Simulation summary

Q: What does r²SCAN give for Ag4Ti(110) (space group I4/m)?
A: The workfunction is 4.3 eV.

Q: What does r²SCAN give for BaO8Rb2Te2(01-15) (space group R-3m)?
A: The surface formation energy is 0.3 J/m2.

Task: estimate the HSE06 result for Tc2ZnSi3 (space group C2).
Answer: calculated minimum direct band gap 1.43 eV

Q: What does PBEsol+DMFT at 600 K, paramagnetic give for B2MnO8Si2 (space group P-3) (double counting: following, bands: pbesol, kelvin: 600)?
A: The paramagnetic DFT+DMFT gap is 6.9 eV, the largest dynamically screened local magnetic moment along a single axis in the paramagnetic phase (DMFT) is 4.90 μ_B and the largest equal-time local moment along one axis in DMFT is 4.91 μ_B.

Task: estimate the r²SCAN result for AuCu2V (space group P4/nmm).
Answer: ρ 11.47 g/cm³, energy above the lowest-energy combination of other phases 79 meV/atom, cohesion energy 3.97 eV/atom and DOS at the Fermi level 0.50 per eV per atom

Task: estimate the r2SCAN+D4 result for ILa4O4Sb(100) (space group P2/m) (remark: may be polar).
Answer: surface formation energy 0.7 J/m2

Q: What does a study of an altermagnet's splitting in HSE06 (with r2SCAN+U's k-mesh correction) give for DyO12V8 (space group I41/amd) (remark: from a coarse k-mesh)?
A: The HSE06 mean altermagnetic band splitting is 0.129 eV.

Task: estimate the r2SCAN+rVV10 result for ZnTiSb2O6 (space group P21/c).
Answer: average volume per atom 12 Å³/atom

Q: What does r²SCAN give for BeN2W (space group P3m1)?
A: The ρ is 10.21 g/cm³, the cohesion energy is 5.94 eV/atom and the DOS at the Fermi level is 0.401 per eV per atom.

Task: estimate the r2SCAN+rVV10 result for As2SSeTe(101) (space group P21/m).
Answer: surface formation energy 0.1 J/m2

Q: What does r2SCAN+rVV10 give for As2Au2Hg (space group C2/m)?
A: The calculated VBM–CBM gap is 0.0 eV.

Q: What does r²SCAN give for Ga2O6Ru (space group P21/c)?
A: The average volume per atom is 11 Å³/atom.

Q: What does r²SCAN give for Na2OsF7 (space group Pnma)?
A: The enthalpy of formation is -2.4 eV/atom.

In the lab, B2FeMn (alloy, Pnma) shows a saturation moment per atom of 0.6816 μB (magnetometry).
Q: What does r²SCAN give for B2FeMn (space group Amm2)?
A: The max. atomic moment is 2.47 μ_B, the spontaneous magnetization is 1.55 T, the abs((N_↑ − N_↓)/(N_↑ + N_↓)) at EF is 19 % and the lowest energy among non-FM spin configurations, referenced to FM is 43 meV per magnetic atom.

When AlN (P63mc) is measured, the band gap is 5.9 eV (wurtzite, 300 K).
Q: What does evGW0 from r2SCAN give for aluminium nitride?
A: The Eg^dir (evGW₀) is 6.61 eV.

Measurements on BaSe (Fm-3m) find a cohesive energy of 800 kJ/mol (heats of formation). Measurements on BaSe (cubic, Fm-3m) find a density of 5.02 g/cm³ (298 K).
Q: What does r2SCAN+rVV10 give for BaSe (space group Cmcm)?
A: The ρ is 5.38 g/cm³, the energy above the lowest-energy combination of other phases is 115 meV/atom and the cohesion energy is 4.74 eV/atom.